Calculated properties

We ran WC on BaSrRu2O6 [Imm2, No. 44] (ε_biax = +1% in the (001) plane) and found that its net magnetic moment μ is 0.33 μB/atom.
When LuVHg [Fmm2] (-3% biaxial strain in the (010) plane, other dimensions held) is calculated with vdW-DF-cx, the net magnetic moment μ is 0.00 μB/atom.
We ran PBE+U on EuPdPb [Pnma] and found that its net magnetic moment μ is 2.38 μB/atom. In the lab, it shows a saturation moment per atom of 2.133 μB (powder, in a saturating field, 3 K, vibrating sample magnetometry at 80 kOe).
When MnFe4Ni11 [Cm, No. 8] (ε_biax = -1.2% in the (010) plane) is calculated with DFT-PBE, the net magnetic moment μ is 1.31 μB/atom.
When Rb2AgCrF6 [Fm-3m, No. 225] is calculated with DFT-r2SCAN, the net magnetic moment μ is 0.30 μB/atom.
We ran WC on Cr3S4-type tricobalt tetraselenide and found that its net magnetic moment μ is 0.01 μB/atom.
We ran PBE+D3(BJ) on BiVS4 [P2/m, No. 10] and found that its net magnetic moment μ is 0.00 μB/atom.
We ran rSCAN on lithium iron nitride (Li3FeN2) [Ibam, No. 72] (strained +1.8% in shear between [001] and [100]) and found that its net magnetic moment μ is 0.39 μB/atom.
We ran PBEsol+U on Pr2MnTiO6 [Fm-3m, No. 225] (remark: not the ground state) and found that its net magnetic moment μ is 0.90 μB/atom.
We ran PBE+D3(BJ) on VReS2Se2 [P3m1, No. 156] (in the MoReS2Se2 lattice) and found that its net magnetic moment μ is 0.11 μB/atom.
When MnCoP [Pnma, No. 62] is calculated with DFT (LDA), the net magnetic moment μ is 0.86 μB/atom. Experiment gives MnCoP (Pnma) a net moment of 1.01 μB/atom (from the magnetisation).
We ran DFT-PBE on FeCoNi [I4mm, No. 107] and found that its net magnetic moment μ is 1.68 μB/atom. As measured, Fe0.3333Co0.3333Ni0.3333 (alloy, Fm-3m) has a saturation moment per atom of 1.7 μB (5 K, SQUID magnetometry).